DFT results

1. chalcopyrite As2BeSn: Boltzmann equation in r2SCAN+rVV10 share of the lattice thermal conductivity that is tunnelling between modes at 300 K by the Boltzmann equation in r2SCAN 0.46 %, ratio of the best direction's lattice thermal conductivity to the worst's at 300 K by the Boltzmann equation in r2SCAN 1.14, lattice thermal conductivity in its worst direction at 300 K by the Boltzmann equation in r2SCAN 23.02 W/(m K), mean width of the phonons, as a share of their frequency, at 300 K by the Boltzmann equation in r2SCAN 0.28 %, mean lattice thermal conductivity in r2SCAN with dispersion forces at 300 K 25.2 W/(m K)
2. HgMgP4Sn2 in I-4, temperature: 300, mass of: Hg, mass: 24.3: Boltzmann equation in r2SCAN+rVV10, with Hg's mass set to 24.3 share of the lattice thermal conductivity that is tunnelling between modes at 300 K by the Boltzmann equation in r2SCAN, with one element's mass changed 1.06 %, share of the heat-carrying phonons' scattering that is by four-phonon collisions at 300 K by the Boltzmann equation in r2SCAN, with one element's mass changed 16.4 %, free path beyond which half of the heat is carried at 300 K by the Boltzmann equation in r2SCAN, with one element's mass changed 194.0 nm, lattice thermal conductivity along a at 300 K by the Boltzmann equation in r2SCAN, with one element's mass changed 11.10 W/(m K), lattice thermal conductivity along b at 300 K by the Boltzmann equation in r2SCAN, with one element's mass changed 11.10 W/(m K), lattice thermal conductivity along c at 300 K by the Boltzmann equation in r2SCAN, with one element's mass changed 11.33 W/(m K)
3. AgCd2InSe4 in I-42m, temperature: 300, grain: 20: Boltzmann equation in r2SCAN+rVV10 mean lattice thermal conductivity at 300 K by the Boltzmann equation in r2SCAN 1.40 W/(m K), lattice thermal conductivity in its worst direction at 300 K by the Boltzmann equation in r2SCAN 1.38 W/(m K), ratio of the best direction's lattice thermal conductivity to the worst's at 300 K by the Boltzmann equation in r2SCAN 1.04, mean width of the phonons, as a share of their frequency, at 300 K by the Boltzmann equation in r2SCAN 3.65 %, share of the lattice thermal conductivity that is tunnelling between modes at 300 K by the Boltzmann equation in r2SCAN 8.17 %, mean lattice thermal conductivity in r2SCAN with dispersion forces at 300 K in grains of 20 nm 0.701 W/(m K)
4. alpha-elemental chromium, treated as non-magnetic: r2SCAN volume 11.3 Å³/atom; vs experimental value: Cr (Im-3m): volume = 11.99 Å³/atom (diffraction)
5. AlGeO3 in P-31m: Boltzmann equation in the hybrid HSE06 ratio of the best direction's lattice thermal conductivity to the worst's at 300 K by the Boltzmann equation in HSE06 1.89, lattice thermal conductivity in its worst direction at 300 K by the Boltzmann equation in HSE06 29.79 W/(m K), mean width of the phonons, as a share of their frequency, in HSE06 at 300 K 0.7 %, mean lattice thermal conductivity at 300 K by the Boltzmann equation in HSE06 47.38 W/(m K)
6. AsN9 in P21/c: the Bethe-Salpeter equation for an X-ray absorption spectrum (on r2SCAN's bands) (remark: at one of N's 9 sites) cross-section at the first peak of the N K edge by the Bethe-Salpeter equation 8.14 Mb
7. kesterite copper magnesium tin selenide: r2SCAN net magnetic moment 0.00 μB/atom
8. Cs2F6GaNa in R-3m, temperature: 300: Boltzmann equation in the hybrid HSE06 mean lattice thermal conductivity at 300 K by the Boltzmann equation in HSE06 0.89 W/(m K), lattice thermal conductivity in its worst direction at 300 K by the Boltzmann equation in HSE06 0.81 W/(m K), ratio of the best direction's lattice thermal conductivity to the worst's at 300 K by the Boltzmann equation in HSE06 1.14, mean width of the phonons, as a share of their frequency, at 300 K by the Boltzmann equation in HSE06 6.10 %, share of the lattice thermal conductivity that is tunnelling between modes at 300 K by the Boltzmann equation in HSE06 25.00 %
9. chalcopyrite zinc silicon diphosphide in I-42d: an optimally tuned hybrid with spin-orbit coupling calculated band gap 2.08 eV; vs experimental value: band gap = 2.15 eV (chalcopyrite, single crystal, 77 K, pseudodirect, lowest of three valence bands, polarized optical absorption)
10. Mo3N2 in R-3m: Boltzmann equation in r2SCAN share of the lattice thermal conductivity that is tunnelling between modes at 300 K by the Boltzmann equation in r2SCAN 0.95 %, mean width of the phonons, as a share of their frequency, at 300 K by the Boltzmann equation in r2SCAN 1.25 %
11. Ba2SrO3 in Immm: r2SCAN+rVV10 shear modulus 43 GPa, Young's modulus 110 GPa
12. scheelite-type thulium orthovanadate: r2SCAN formation energy -3.31 eV/atom
13. YBi3O6 in R-3: MPB, on r2SCAN with the gap of HSE06 shortest wavelength at which a waveguide's dispersion is anomalous 732 nm
14. YPb3 in Pm-3m, (331) surface: r2SCAN surface energy 0.48 J/m2
15. CuGaGeS4 in I-4: HSE06 formation energy -0.58 eV/atom
16. Au2Mn in I4/mmm: r2SCAN formation energy -0.30 eV/atom
17. ordered In1.5Ga0.5O3 in R-3: HSE06 calculated least direct gap 3.08 eV
18. Lu2GeO5 in C2/c: r2SCAN lattice thermal conductivity in its best direction at 300 K by the Boltzmann equation in r2SCAN 2.82 W/(m K)
19. ordered ZnTe0.25Se0.75 in R3m: r2SCAN+rVV10 largest acousto-optic figure of merit for longitudinal sound 6.41 10⁻¹⁵ s³/kg, largest Brillouin figure n⁷p²/ρv 19.7 10⁻⁹ m² s/kg, change of the mean refractive index with pressure -3.39 10⁻³ per GPa, largest stress-optic coefficient 23.4 per TPa
20. chalcopyrite cadmium tin diarsenide (100): r2SCAN+rVV10 surface energy 0.73 J/m2
21. Ba2BiLuO6 in R-3, gap: HSE06, wavelength: 260, period: 100, width: 30, height: 150: r2SCAN with the gap of HSE06, with independent particles film's refractive index n at 260 nm 2.02, film's extinction coefficient k at 260 nm 0.77
22. lithium niobite (LiNbO2): r2SCAN+rVV10 shear modulus 116 GPa, Young's modulus 284 GPa
23. murdochite-type Mg6MnO8: r2SCAN+U shear modulus 114 GPa, Young's modulus 274 GPa
24. Sr3P14 in P21/c: r2SCAN free path beyond which half of the heat is carried at 300 K by the Boltzmann equation in r2SCAN 5.6 nm, share of the heat-carrying phonons' scattering that is by four-phonon collisions at 300 K by the Boltzmann equation in r2SCAN 13.0 %
25. LaMnO6Sb (2-1-12) in P312: r2SCAN surface energy 1.17 J/m2
26. Mn3Cr2Ge3O12 in Ia-3d: r2SCAN+U mean linear thermal expansion at 300 K in the full quasi-harmonic approximation by r2SCAN+U 10.6 10⁻⁶/K, share of the positive part of the expansion at 300 K that modes with a negative Grüneisen parameter cancel, by r2SCAN+U 0.00 %
27. ordered Sn0.75Ge0.25O2 in P3221: HSE06 volume 17.1 Å³/atom
28. InPSZn in R3m: phonons at Γ and the response to a field (r2SCAN+rVV10) static permittivity, as AMSET was given it 10.9, polar phonon's effective energy 38 meV
29. La3Ni2Ga3 in C2/m: r2SCAN shear modulus 29 GPa, Young's modulus 75 GPa
30. CKO3Rb in C2/c: r2SCAN volume 16.4 Å³/atom
31. Ga3Hf2Sc in Amm2: r2SCAN net magnetic moment 0.00 μB/atom
32. TaTe5 in Cmcm: optB86b-vdW density 7.39 g/cm³, energy above competing phases 62 meV/atom, states at Fermi level 0.51 per eV per atom